DFT results

r²SCAN run on WC-type ZrSe (P-6m2), neutral H interstitial, 54-atom cell, Se-rich finished: formation energy = -0.26 eV
r²SCAN run on LiOH (anhydrous lithium hydroxide) (No. 40) finished: volume = 7.6 Å³ per atom [observed: LiOH (P4/nmm): volume 9.08 Å³/atom (diffraction)]
r²SCAN run on TiGeO4 (No. 12), (110) surface plane, slab thickness = 10.5 Å finished: ionization potential = 7.82 eV
GGA-PBEsol run on DyCo2Si2 (No. 139), (100) surface plane, slab thickness = 7.7 Å finished: surface energy = 2.30 J/m²
r²SCAN run on IrCo4Al5 (P4/mmm), (110) surface, 8.1 Å film finished: surface energy = 2.37 J/m²
GGA-PBEsol run on CaCo4Sn6 (I-42m) finished: bulk modulus = 110 GPa
GGA-PBEsol run on Y3MnAl3Ge2 (P-62m), (10-10) surface, 6.0 Å film (remark: not the ground state) finished: density of states within about 0.2 eV of the Fermi level = 0.811 states/eV per atom, spin polarisation near the Fermi level = -42.28 %, largest spin moment on one atom = 2.520 μB
HSE run on Hf3Zr3C2P2 (Cm) finished: calculated band gap = 0.00 eV